Simulation summary

Q: What does DFT-HSE06 give for hexagonal vanadium diboride?
A: The K_0 is 314 GPa.
In the lab, it shows a bulk modulus of 322 GPa.

Q: What does B3LYP give for Mn5Si3O12 garnet?
A: The K_0 is 137 GPa.
When it is measured, the bulk modulus is 151.6 GPa (garnet (blythite), isothermal, high-pressure X-ray diffraction).

Task: estimate the PBEsol, Reuss's bound, as under hydrostatic pressure result for BaV2O6·H2O [P212121].
Answer: K_0 31 GPa

Task: estimate the DFT (LDA) result for body-centered cubic vanadium metal.
Answer: K_0 211 GPa
Experimentally, V (Im-3m) has a bulk modulus of 162 GPa.

Task: estimate the HSE06+D3 result for YAB (yttrium aluminum borate) [R32].
Answer: K_0 213 GPa

Q: What does vdW-DF-cx give for CeRu2Si2 [I4/mmm]?
A: The K_0 is 161 GPa.

Task: estimate the B3LYP result for gadolinium ferrite [Pnma].
Answer: K_0 180 GPa
In the lab, it shows a bulk modulus of 182 GPa (GdFeO3-type perovskite, isothermal, from high-pressure compression).

Task: estimate the vdW-DF2 result for B2 TiCo [Pm-3m].
Answer: K_0 149 GPa
In the lab, it shows a bulk modulus of 154 GPa.

Task: estimate the DFT-r2SCAN result for rock-salt RbCl [Fm-3m].
Answer: K_0 17 GPa
When RbCl (Fm-3m) is measured, the bulk modulus is 15.6 GPa (NaCl structure, 298 K, adiabatic).

Task: estimate the revPBE result for sinoite (disilicon dinitride oxide).
Answer: K_0 133 GPa

Q: What does revTPSS give for marcasite-type iron diselenide?
A: The K_0 is 129 GPa.
Measurements on FeSe2 (Pnnm) find a bulk modulus of 121.6 GPa (marcasite-type orthorhombic, single crystal, 300 K, single-crystal X-ray microdiffraction in diamond anvil cell).

Task: estimate the RPA result for IrAs3 [Im-3] (on the r2SCAN structure).
Answer: K_0 143 GPa
In experiments on it, the bulk modulus is 150 GPa (skutterudite).

Q: What does AM05, Reuss's bound, as under hydrostatic pressure give for eitelite Na2Mg(CO3)2?
A: The K_0 is 58 GPa.
Experimentally, Na2Mg(CO3)2 (R-3) has a bulk modulus of 71.1 GPa (single crystal, synchrotron single-crystal XRD in a diamond-anvil cell to 13.7 GPa).

Q: What does r2SCAN+rVV10 give for alpha-zirconium?
A: The K_0 is 97 GPa.
In the lab, Zr (P63/mmc) shows a bulk modulus of 92 GPa (hcp (alpha), 300 K, XRD P-V-T data).

Q: What does vdW-DF-cx give for B1 lanthanum monotelluride?
A: The K_0 is 62 GPa.
Experimentally, LaTe (Fm-3m) has a bulk modulus of 60.6 GPa.

Q: What does revPBE+D3 give for cassiterite (stannic oxide)?
A: The K_0 is 180 GPa.
Experimentally, it has a bulk modulus of 205 GPa.

Q: What does PBE, Reuss's bound, as under hydrostatic pressure give for brucite Mg(OH)2 [P-3m1]?
A: The K_0 is 28 GPa.
In experiments on it, the bulk modulus is 39.6 GPa (brucite (CdI2-type, trigonal), 300 K, synchrotron powder X-ray diffraction under pressure).

Q: What does MS2 give for rock-salt palladium monohydride?
A: The K_0 is 199 GPa.
Experimentally, it has a bulk modulus of 147 GPa (X-ray diffraction to 100 GPa).

Task: estimate the DFT (LDA) result for CaZn2 [Imma].
Answer: K_0 59 GPa

Task: estimate the r2SCANh result for ceria (CeO2) [Fm-3m].
Answer: K_0 203 GPa
Measurements on it find a bulk modulus of 220 GPa (powder, high-pressure synchrotron X-ray diffraction).

Q: What does r2SCAN+D3 give for corundum-type Ti2O3 [R-3c]?
A: The K_0 is 237 GPa.
When it is measured, the bulk modulus is 206 GPa (powder, synchrotron X-ray diffraction in a diamond anvil cell).

Q: What does r2SCAN0 give for ferrous orthosilicate [Pnma]?
A: The K_0 is 148 GPa.
Experiment gives it a bulk modulus of 137.6 GPa (fayalite (olivine), adiabatic, from single-crystal data, Brillouin spectroscopy).

Task: estimate the PBE, under hydrostatic pressure result for wolframite-type manganese(II) tungstate.
Answer: K_0 117 GPa
As measured, it has a bulk modulus of 131 GPa (single crystal, high-pressure single-crystal diffraction of Macavei and Schulz).

Q: What does HSE06, Reuss's bound, as under hydrostatic pressure give for orthorhombic indium orthovanadate?
A: The K_0 is 84 GPa.
When InVO4 (Cmcm) is measured, the bulk modulus is 69 GPa (powder, synchrotron X-ray diffraction in a diamond-anvil cell).

Task: estimate the HSE06+D3 result for chalcopyrite ZnGeP2 [I-42d].
Answer: K_0 92 GPa
In the lab, it shows a bulk modulus of 79 GPa (energy-dispersive x-ray diffraction in a diamond anvil cell).

Q: What does HSEsol, Reuss's bound, as under hydrostatic pressure give for PbAlO(BO3) [Pnma]?
A: The K_0 is 80 GPa.

Q: What does OFR2 give for 211 MAX phase Ti2AlC?
A: The K_0 is 147 GPa.
Measurements on Ti2AlC (P63/mmc) find a bulk modulus of 144 GPa (MAX phase).

Task: estimate the revPBE+D3, Reuss's bound, as under hydrostatic pressure result for thenardite-type cadmium orthosilicate.
Answer: K_0 110 GPa
As measured, Cd2SiO4 (Fddd) has a bulk modulus of 119.2 GPa (single crystal, 298 K, single-crystal X-ray diffraction in a diamond-anvil cell to 9.51 GPa).

Q: What does rev-vdW-DF2 give for Nb2CAs MAX phase?
A: The K_0 is 212 GPa.
As measured, it has a bulk modulus of 224 GPa (MAX phase).

Q: What does RPA give for rhodochrosite (manganese(II) carbonate) (at the r2SCAN+U geometry) (remark: Reuss's bound; only a stand-in for this quantity)?
A: The K_0 is 110 GPa.
In the lab, MnCO3 (R-3c) shows a bulk modulus of 107 GPa (calcite structure, powder, 300 K, high-pressure energy-dispersive XRD).

Task: estimate the vdW-DF2, under hydrostatic pressure result for wolframite-type MgWO4 [P2/c].
Answer: K_0 129 GPa
In experiments on MgWO4 (P2/c), the bulk modulus is 144 GPa (single crystal, high-pressure single-crystal diffraction of Macavei and Schulz).

Q: What does DFT-PBEsol give for A15 trichromium silicide?
A: The K_0 is 268 GPa.